DFT results

| compound | space group | case | theory | remark | result | measured |
|---|---|---|---|---|---|---|
| Zr2Ni12Si7 | P-3 | Ge substituting for Si (6-fold site), 1 in 14 | r2SCAN | - | lattice parameter a 9.165 Å; unit-cell edge length c 3.546 Å; average nearest-neighbor distance at the 6-coordinate dopant site 2.322 Å; relative change in volume per atom 0.509 % | - |
| TiNbSi4 | F222 | - | r2SCAN | - | lattice parameter a 4.800 Å; length of lattice vector b 8.316 Å; unit-cell edge length c 8.589 Å; mass density 4.904 g/cm^3; nearest-neighbor distance averaged over all atoms 2.537 Å; mean interatomic distance between titanium and its 14 nearest neighbouring atoms 2.843 Å | - |
| platinum monosulfide | #84 | Si-for-Pt substitution (site 3 of 3), 1 in every 16 substituted | r2SCAN | - | lattice parameter a 6.468 Å; unit-cell edge length c 6.619 Å; average nearest-neighbor distance at the 4-coordinate dopant site 2.451 Å; relative change in volume per atom 0.605 % | - |
| Ir$_3$Rh$_3$Al$_2$ | #47 | - | r2SCAN | - | lattice parameter a 3.803 Å; length of lattice vector b 3.819 Å; unit-cell edge length c 7.638 Å; mass density 14.06 g/cm^3; nearest-neighbor distance averaged over all atoms 2.693 Å; mean interatomic distance between aluminum and its 12 nearest neighbouring atoms 2.697 Å | - |
| TiAl | Pmma | Mo substituting for Ti (next to 6 Al and 6 Ti), 1 in 16 | r2SCAN | - | lattice parameter a 5.825 Å; length of lattice vector b 3.863 Å; unit-cell edge length c 5.738 Å; average nearest-neighbor distance at the 12-coordinate dopant site 2.809 Å; relative change in volume per atom -0.666 % | - |
| Ca2Ru3CoB4 | P-4m2 | Pd substituting for Ru (site 3 of 3), 1 in 12 | r2SCAN | - | lattice parameter a 3.881 Å; unit-cell edge length c 9.818 Å; average nearest-neighbor distance at the 4-coordinate dopant site 2.140 Å; relative change in volume per atom -0.278 % | - |
| tantalum dioxide | #88 | - | r2SCAN | - | lattice parameter a 9.697 Å; unit-cell edge length c 5.949 Å | - |
| half-Heusler LiMgBi | #216 | - | PBEsol | - | lattice parameter a 6.747 Å; mass density 5.194 g/cm^3; nearest-neighbor distance averaged over all atoms 2.922 Å; mean interatomic distance between bismuth and its 8 nearest neighbouring atoms 2.922 Å | a = 6.74 Å (experimental value quoted from Pearson's Handbook) |
| ordered Ba$_{0.5}$Sr$_{0.5}$CuSi | - | (11-20)-oriented film, approximately 8 Å thick | PBEsol | - | lattice parameter a 7.094 Å; length of lattice vector b 9.506 Å; nearest-neighbor distance averaged over all atoms 2.585 Å; vertical distance between the top and bottom atoms 6.553 Å | - |
| Ge$_{11}$Si | #6 | - | r2SCAN | - | lattice parameter a 6.915 Å; length of lattice vector b 3.995 Å; unit-cell edge length c 9.792 Å | - |
| Ta$_3$W$_3$Mo$_2$ | #38 | Bi-for-Ta substitution (next to 2 Mo, 2 Ta and 4 W), 1 in every 12 substituted | r2SCAN | - | lattice parameter a 4.551 Å; length of lattice vector b 9.116 Å; unit-cell edge length c 6.427 Å; average nearest-neighbor distance at the 8-coordinate dopant site 2.848 Å; relative change in volume per atom 1.277 % | - |
| USbS | #129 | - | PBEsol | - | lattice parameter a 3.998 Å; unit-cell edge length c 8.213 Å | a = 3.937, c = 8.53 Å (ZrSiS type) |
| alpha-Ta2C | P-3m1 | Al substituting for Ta, 1 in 18 | r2SCAN | - | lattice parameter a 3.104 Å; unit-cell edge length c 4.935 Å; average nearest-neighbor distance at the 3-coordinate dopant site 2.252 Å; relative change in volume per atom -0.595 % | - |
| Hg6SeTe5 | P2 | As substituting for Te (site 1 of 3), 1 in 10 | r2SCAN | - | lattice parameter a 7.923 Å; length of lattice vector b 4.585 Å; unit-cell edge length c 10.22 Å; average nearest-neighbor distance at the 4-coordinate dopant site 2.698 Å; relative change in volume per atom -3.712 % | - |
| MnHfF$_6$ | #225 | - | r2SCAN | - | lattice parameter a 8.209 Å | - |
| Ba$_2$GeBi$_2$ | #12 | - | r2SCAN | - | lattice parameter a 13.08 Å; length of lattice vector b 4.640 Å; unit-cell edge length c 13.32 Å; mass density 6.760 g/cm^3; nearest-neighbor distance averaged over all atoms 3.053 Å; lattice angle β of the conventional cell 111.5 deg | - |
| ordered Mg$_{0.4}$Hg$_{0.2}$Zn$_{0.4}$Te | #44 | - | HSE06 | - | lattice parameter a 4.488 Å; length of lattice vector b 22.41 Å; unit-cell edge length c 6.379 Å; mass density 5.269 g/cm^3; nearest-neighbor distance averaged over all atoms 2.710 Å; shortest nearest-neighbor distance 2.662 Å | - |
| nickel phosphorus triselenide | #12 | - | r²SCAN+rVV10 | not the ground state | lattice parameter a 6.143 Å; length of lattice vector b 10.64 Å; unit-cell edge length c 6.913 Å | a = 6.14 Å (on the paper's own axes) |
| coesite (silicon dioxide) | - | vanadium-for-Si substitution (site 2 of 2), 1 in every 8 substituted | HSE06 | - | lattice parameter a 7.276 Å; length of lattice vector b 12.49 Å; unit-cell edge length c 7.234 Å; average nearest-neighbor distance at the 4-coordinate dopant site 1.764 Å; relative change in volume per atom 3.397 % | - |
| Ca$_2$Au$_3$Bi | #191 | - | r2SCAN | - | lattice parameter a 9.664 Å; unit-cell edge length c 3.582 Å | - |
| RuRh$_2$Ga$_3$ | #164 | Au-for-Ru substitution, 25% Au-doped | r2SCAN | - | lattice parameter a 4.238 Å; unit-cell edge length c 10.64 Å; average nearest-neighbor distance at the 8-coordinate dopant site 2.731 Å; relative change in volume per atom 2.467 % | - |
| Fe9PtPdNi | Pm | - | PBEsol | - | lattice parameter a 5.124 Å; length of lattice vector b 3.642 Å; unit-cell edge length c 8.095 Å | - |
| ordered CuGa$_{0.5}$Al$_{0.5}$Te$_2$ | #121 | Pb-for-Cu substitution, 1 in every 8 substituted | r2SCAN | - | lattice parameter a 6.164 Å; unit-cell edge length c 12.15 Å; average nearest-neighbor distance at the 4-coordinate dopant site 3.032 Å; relative change in volume per atom 5.281 % | - |
| tantalum arsenide | #109 | Sb-for-Ta substitution, 1 in every 18 substituted | r2SCAN | - | lattice parameter a 3.465 Å; unit-cell edge length c 11.79 Å; average nearest-neighbor distance at the 6-coordinate dopant site 2.764 Å; relative change in volume per atom 1.896 % | - |
| Ta$_2$CSb$_2$ | #166 | Nb-for-Ta substitution, 1 in every 14 substituted | r²SCAN+D3(BJ) | - | lattice parameter a 3.232 Å; unit-cell edge length c 32.18 Å; average nearest-neighbor distance at the 3-coordinate dopant site 2.217 Å; relative change in volume per atom 0.089 % | - |
| Ti$_5$In$_6$ | #71 | - | r2SCAN | - | lattice parameter a 4.550 Å; length of lattice vector b 7.218 Å; unit-cell edge length c 13.31 Å; mass density 7.053 g/cm^3; nearest-neighbor distance averaged over all atoms 2.852 Å; shortest nearest-neighbor distance 2.796 Å | - |
| cubic STO | - | Ca-for-Ti substitution, 1 in every 8 substituted | r2SCAN | - | lattice parameter a 3.962 Å; relative change in volume per atom 4.265 % | - |
| ordered Sc$_{0.5}$In$_{0.25}$Al$_{0.25}$N | #65 | - | r2SCAN | - | lattice parameter a 6.286 Å; length of lattice vector b 8.917 Å; unit-cell edge length c 3.124 Å | - |
| L12 Fe$_3$Ge | - | - | PBEsol | - | lattice parameter a 3.597 Å | a = 3.66 Å (cubic L1_2 (ε1)) |
| CuZnHgBSe$_4$ | #5 | - | r2SCAN | - | lattice parameter a 8.022 Å; length of lattice vector b 10.43 Å; unit-cell edge length c 5.669 Å; mass density 6.496 g/cm^3; nearest-neighbor distance averaged over all atoms 2.245 Å; mean interatomic distance between mercury and its 4 nearest neighbouring atoms 2.694 Å | - |
| Mg2ScTi3S8 | R-3m | N substituting for S (next to 1 Mg and 3 Ti), 1 in 16 | r2SCAN | - | lattice parameter a 7.175 Å; unit-cell edge length c 18.12 Å; average nearest-neighbor distance at the 4-coordinate dopant site 2.055 Å; relative change in volume per atom -3.372 % | - |
| Zr$_2$AuAl$_2$ | #127 | Ag-for-Au substitution, 1 in every 8 substituted | r2SCAN | - | lattice parameter a 6.600 Å; unit-cell edge length c 4.320 Å; average nearest-neighbor distance at the 4-coordinate dopant site 2.564 Å; relative change in volume per atom 0.176 % | - |